Q: What does r2SCAN+rVV10 give for C6H4N2Se (P21/c) (at 6 GPa)?
A: The average volume per atom is 9.4 A^3/atom.
When C6H4N2Se (P21/c) at ambient pressure is measured, the volume is 12.63 Å³/atom (291 K, diffraction).

Task: estimate the GGA-PBEsol result for InGa3P2Sb2 (Cmm2) (Cmm2 order).
Answer: average volume per atom 25.4 A^3/atom